Computed values

| Compound | Space group | Case | experimental value | Method | Remark | Result |
|---|---|---|---|---|---|---|
| bismuth(III) sulfide | #166 | - | Bi2S3 (Pnma): band gap = 1.3 eV (298 K) | GW (G0W0@PBE) | - | calculated band gap 0.9 eV |
| Sn5C3 | P-43m | - | - | DFT (PBEsol) | - | near-Fermi-level density of states (DOS, window half-width ≈ 0.2 eV) 0.241 states/eV per atom |
| hcp titanium | - | biaxial ε∥ = +0.5%, (0001) plane | - | MACE-MPA-0 (machine-learned potential) | - | lowest optical phonon frequency at Γ (imaginary shown as negative) 109.9 cm^-1 |
| Ti2Ru4PtAl3 | #160 | [0001] axis strained by +3%, remaining dimensions unchanged | - | DFT (PBE) | - | near-Fermi-level density of states (DOS, window half-width ≈ 0.2 eV) 0.364 states/eV per atom; total energy per atom referenced to zero strain 12.45 meV atom⁻¹; σ_uniaxial (tensile > 0) 9.229 GPa |
| Ag2HCl | R-3m | - | - | DFT (PBE) | - | CBM effective mass 0.11 m_0 |
| Mg6AuAg | #123 | ordering with P4/mmm symmetry, 67% of pairs unlike | - | PBE+D4 | doubtful: it includes the strain energy of another functional's geometry | E_rel (reference: P4/mmm ordering, 33% unlike pairs) 3.326 meV atom⁻¹ |
| GeSi2N4 | #11 | +1.5% [010]/[100] shear strain | - | DFT (PBE) | - | CBM effective mass 0.42 m_0 |
| SnGeSi2O8 | #5 | biaxial ε∥ = +2.4%, (100) plane | - | DFT (PBEsol) | - | directional harmonic mean hole mass ⟨1/mh*⟩⁻¹ 3.630 m_0 |
| ordered Mg0.5Cd0.5S | #166 | -0.8% [11-20] uniaxial strain | - | GLLB-SC | - | directional harmonic mean hole mass ⟨1/mh*⟩⁻¹ 0.830 m_0 |
| TiMoCN | #8 | biaxial ε∥ = -1.2%, (001) plane | - | DFT (PBEsol) | - | average volume per atom 10 A^3/atom |
| Ca6PAsCl6 | P4/mmm | - | - | DFT (PBE) | - | C13 13.85 GPa; C33 89.27 GPa; C44 20.29 GPa; νH 0.227; speed of sound (longitudinal, polycrystalline) 5.493 km/s; S-wave velocity of the polycrystalline material 3.266 km/s |
| MgZnSe2 | R3m | +0.75% biaxial strain in the (0001) plane | - | HSE06@PBE | - | calculated band gap 2.7 eV |
| TaW3N4 | #25 | - | - | DFT (PBEsol) | - | average volume per atom 10 A^3/atom |
| Na2TaNbO6 | P4/mmm | - | - | HSE06 hybrid DFT | - | calculated band gap 3.0 eV |
| cubic yttrium trihydride | - | biaxial ε∥ = -1.2%, (001) plane | unstrained YH3 (P-3c1): volume = 9.57 Å³/atom (diffraction) | PET-OMat-S (machine-learned potential) | - | average volume per atom 9 A^3/atom |
| NbW3S8 | #25 | -1.2% [001] uniaxial strain | - | PBE+D3(BJ) | - | d_max from S to its first coordination shell 2.441 Å; average lateral strain 0.192 % |
| awaruite (Ni3Fe) | - | - | - | DFT (PBEsol) | doubtful | average Fermi velocity 2.883 10⁵ m/s |
| fluorite-type cobalt disilicide | #225 | biaxial ε∥ = -2.25%, (111) plane | - | r2SCAN meta-GGA | - | calculated band gap 0.0 eV |
| Rb2NiF6 | Fm-3m | +3% biaxial strain in the (001) plane | - | PET-OMat-S+D3(BJ) (machine-learned potential) | - | total energy per atom referenced to zero strain 2.843 meV atom⁻¹; average in-plane stress (σxx + σyy)/2 (tensile > 0) 0.878 GPa |
| Sn2MgO3 | #129 | - | - | rev-vdW-DF2 | - | lattice parameter a 3.916 Å; lattice parameter c 13.79 Å; density 4.864 g/cm3; mean nearest-neighbour distance 2.165 Å; minimum first-shell coordination distance d_min of Mg 1.965 Å; d_max from Mg to its first coordination shell 1.965 Å |
| silicon carbide | #156 | +1.12% [0001]/[1-100] shear strain | unstrained SiC (α, P63mc): static permittivity = 9.7 (static (0 Hz)) | DFT (PBEsol) | - | static dielectric constant κ 11 |
| SnC | F-43m | on the lattice of TiC | - | DFT (PBEsol) | - | calculated band gap 1.2 eV |
| ordered NbW0.5Mo0.5 | #25 | biaxial ε∥ = +2%, (001) plane | - | DFT (PBE) | - | d_max from Nb to its first coordination shell 3.292 Å; lattice strain Δd/d0 of the (001) planes -2.012 % |
| BiNb2Ge2Sb | P4mm | +1.6% biaxial strain in the (100) plane | - | PET-MAD-S 1.6 (machine-learned potential) | - | average volume per atom 20 A^3/atom |
| face-centered cubic platinum | - | - | - | DFT (PBE) | - | near-Fermi-level density of states (DOS, window half-width ≈ 0.2 eV) 1.869 states/eV per atom; average Fermi velocity 4.131 10⁵ m/s |
| Ba2HfZrO6 | #123 | +0.75% [001] uniaxial strain | - | PET-MAD-S 1.6+D3(BJ) (machine-learned potential) | - | average volume per atom 15 A^3/atom |
| YGaN2 | #115 | - | - | DFT (PBEsol) | - | Debye temperature from elastic wave velocities 340.6 K |
| In6P2As3Sb | #8 | - | - | PET-OMAD-S (machine-learned potential) | without LO-TO splitting | highest Γ-point phonon frequency 307 cm^-1 |
| Ga2PN | #115 | under 2 GPa pressure | - | DFT (PBE) | - | lattice parameter a 3.546 Å; lattice parameter c 4.988 Å; density 4.884 g/cm3; mean nearest-neighbour distance 2.114 Å |
| Ti6CN5 | #12 | biaxial ε∥ = +1.5%, (001) plane | - | DFT (PBE) | - | lattice parameter a 9.675 Å; cell length b 4.320 Å; lattice parameter c 5.992 Å; density 5.170 g/cm3; mean nearest-neighbour distance 2.121 Å; minimum first-shell coordination distance d_min of N 2.121 Å |
| FeCo2NiB4 | #6 | under 16 GPa pressure | - | DFT (PBE) | - | magnetic moment per atom 0.0 μB per atom |
| tungsten hexachloride | #229 | biaxial ε∥ = -0.5%, (001) plane | - | r2SCAN+rVV10 | - | total energy per atom referenced to zero strain 0.412 meV atom⁻¹; average in-plane stress (σxx + σyy)/2 (tensile > 0) -0.137 GPa |